How well do first-principles methods describe Heusler YAu2In?

### Lattice constant a
| source | value | notes |
|---|---|---|
| experiment | 6.893 Å | - |
| experiment | 6.905 Å | diffraction |
| GGA-PBEsol | 6.882 Å | calculated |
| GGA-PBE | 7.003 Å | calculated |
| r²SCAN | 6.951 Å | calculated |

### Volume
| source | value | notes |
|---|---|---|
| experiment | 20.47 Å³/atom | diffraction |
| experiment | 20.58 Å³/atom | diffraction |
| AM05 | 20.33 Å³/atom | calculated |
| GGA-PBE | 21.46 Å³/atom | calculated |
| GGA-PBEsol | 20.37 Å³/atom | calculated |
| WC | 20.41 Å³/atom | calculated |
| r2SCAN+SOC | 20.86 Å³/atom | calculated |
| vdW-DF-C09 | 20.53 Å³/atom | calculated |
| LDA | 19.75 Å³/atom | calculated |
| SCAN | 20.63 Å³/atom | calculated |
| HSE06 | 21.02 Å³/atom | calculated |
| r²SCAN | 20.99 Å³/atom | calculated |
| mBEEF | 20.73 Å³/atom | calculated |
| MACE-MPA-0 (machine-learned potential) | 21.63 Å³/atom | calculated |
| PET-OMat-S (machine-learned potential) | 21.26 Å³/atom | calculated |
| vdW-DF2 | 23.92 Å³/atom | calculated |